Simulation summary

compound, symmetry, system, measured, theory, remark, result
MoSi2-type Au₂Al, I4/mmm, -, -, DFT (LDA), -, average volume per atom 15.7 Å3/atom
orthorhombic Ti₂NbCo₃, Amm2, -, -, DFT-PBEsol, -, average volume per atom 13.3 Å3/atom
AlBiO3, C2/m, -, -, r²SCAN+D3(BJ), -, electron effective mass m* 0.73 m_e
orthorhombic YAuZn, Pnma, -, -, DFT-PBEsol, -, formation energy from the elements -0.71 eV/atom
tetragonal Co₂FePd, P4/nmm, -, -, HISS, -, theoretical electronic band gap 0.00 eV
trigonal PdAuCu₃In, P3m1, -, -, DFT-HSE06, -, density of states N(E) averaged over approximately E_F ± 0.2 eV 0.267 states/eV per atom
triclinic C₁₂H₁₂N₂Po₂, P-1, -, -, rVV10, -, theoretical electronic band gap 0.63 eV
cubic VFe₃, Pm-3n, -, -, LAK, doubtful, theoretical electronic band gap 0.00 eV
orthorhombic Pt₃Cu₃Ga₂, Pmmm, -, -, DFT-PBEsol, -, θ_D from elastic constants 317.1 K
monoclinic FeSeO, P2₁/c, pressurized to 15 GPa, -, DFT-PBEsol, -, average volume per atom 10.9 Å3/atom
antifluorite Mg2Ge, Fm-3m, -, "bulk modulus 54.6 GPa (single crystal, from measured single-crystal elastic constants)", vdW-DF-cx, -, K_0 52 GPa
triclinic C₁₂H₁₂F₁₂, P-1, -, -, DFT-HSE06, -, theoretical minimum vertical band gap 8.154 eV
tetragonal Cs₂AuH₅, I4mm, -2% (001) biaxial strain, -, DFT-PBEsol, -, harmonic mean of the directional hole effective masses 1.166 m_e; energy relative to the unstrained structure 1.159 meV/atom; direction-averaged in-plane stress σ_ip (positive for tension) -0.354 GPa
TaNbWMo, F-43m, +1.5% uniaxial strain along [001], -, DFT-HSE06, -, average volume per atom 16.7 Å3/atom
rhombohedral Na₂SrBe₂F₈, R-3m, -, -, DFT-r2SCAN, -, average volume per atom 11.3 Å3/atom
cubic Pb₂AlNbO₆, Fm-3m, -, -, DFT-HSE06, -, theoretical electronic band gap 3.67 eV
rhombohedral Ti, R-3m, -0.8% [1-100] uniaxial strain, -, AM05, -, density of states N(E) averaged over approximately E_F ± 0.2 eV 1.266 states/eV per atom; average Fermi velocity 2.680 10⁵ m/s
orthorhombic FeCo₂B, Pnma, -1.2% (010) biaxial strain, -, DFT-PBEsol, -, total magnetic moment per atom 1.10 μB/atom
cubic TiWMn₄, F-43m, -, -, SevenNet-l3i5 (machine-learned potential), -, formation energy from the elements -0.18 eV/atom
CO₂-I, -, -, -, r²SCAN+D4, -, formation energy from the elements -1.41 eV/atom
BaPbNCl, Pmm2, -, -, r²SCAN+rVV10, -, average volume per atom 26.7 Å3/atom
hexagonal H₄CrNBr₃, P6₃, -, -, DFT-PBEsol, -, average volume per atom 16.4 Å3/atom
monoclinic As₂TeSeBr₂, Pm, -, -, HSE06+D3, -, mean bond length between the Te site and its 3 nearest neighbours 2.723 Å
triclinic C₈H₁₂S₄, P-1, -, -, r²SCAN+D3(BJ), -, average volume per atom 11.0 Å3/atom